Computed values

Formula, Symmetry, Case, Theory, Remark, Result, lab value
AgAuCuPSe4, I-4, -, PBEsol, -, cell volume per atom 22.5 Å³/atom, -
Gd5In, P4/mmm, -, PBEsol, -, density 8.512 g cm⁻³; nearest-neighbor distance averaged over all atoms 3.378 Å; unit-cell edge length a 3.538 Å; c lattice constant 14.05 Å; average distance from the Gd site to its 12 nearest neighbors 3.488 Å, -
Sc2Ni2Si, Immm, under biaxial strain of -0.75% in the (001) plane, HSE06, -, computed E_gap 0.00 eV, -
SrLaZn2Si2, P-3m1, -, PBEsol, without LO-TO splitting, highest Γ-point phonon frequency 319 cm⁻¹, -
GaAl2N3, P6_3mc, pressurized to 16 GPa, r2SCAN, -, unit-cell edge length a 3.064 Å; c lattice constant 14.81 Å; density 4.569 g cm⁻³; nearest-neighbor distance averaged over all atoms 1.859 Å; minimum first-shell distance around Al 1.852 Å; d_max from Al to its first coordination shell 1.857 Å, -
MgTi2Rh3, P4/mmm, -, PET-OMat-S (machine-learned potential), without LO-TO splitting, highest Γ-point phonon frequency 314 cm⁻¹, -
CdCoOS, P4/nmm, -, PBEsol, -, unit-cell edge length a 3.728 Å; c lattice constant 8.380 Å; density 6.257 g cm⁻³; nearest-neighbor distance averaged over all atoms 2.183 Å, -
VZrCN, R-3m, keeping the VTiCN lattice, HSE06, -, computed E_gap 0.00 eV, -
Ru3Ir, P-6m2, -, r2SCAN, -, cell volume per atom 13.7 Å³/atom, -
In4AlPAs4, Imm2, -, r2SCAN, -, hole effective mass (harmonic mean over directions) 0.121 m_e, -
Ru2CuPtO8, Immm, -, r2SCAN, -, cell volume per atom 10.4 Å³/atom, -
wakefieldite (YVO4), -, -, PET-OMat-S (machine-learned potential), -, Tr(κL)/3 at 300 K 7.013 W m-1 K-1; κph(300 K) perpendicular to the c axis 5.859 W m-1 K-1; κph ∥ c at 300 K 9.322 W m-1 K-1; directionally averaged lattice thermal conductivity at 300 K without isotope scattering 7.024 W m-1 K-1, "thermal conductivity = 9.6 W/(m K) (zircon, single crystal, along a, 300 K, undoped), thermal conductivity = 8.9 W/(m K) (in the basal plane, 295 K, quasi-one-dimensional flash method), thermal conductivity = 9.5 W/(m K) (single crystal, along c, undoped, approximate literature average)"
AuCuZn2, Pmmn, -, vdW-DF2, -, computed E_gap 0.00 eV, -
Ni2SnIn, P4/mmm, -, r2SCAN, -, cell volume per atom 15.3 Å³/atom, -
InAl3As3Bi, P3m1, -, PBEsol, -, Voigt–Reuss–Hill shear modulus 27.33 GPa; aggregate Young's modulus Y (VRH) 70.85 GPa; elastic stiffness coefficient c11 96.18 GPa; elastic stiffness coefficient c12 44.18 GPa; elastic stiffness coefficient c13 31.10 GPa; elastic stiffness coefficient c33 116.9 GPa, -
BaGa2Al4, Cmmm, -, r2SCAN, -, mean density of states in a window of roughly ±0.2 eV centred on EF 0.279 states/eV per atom, -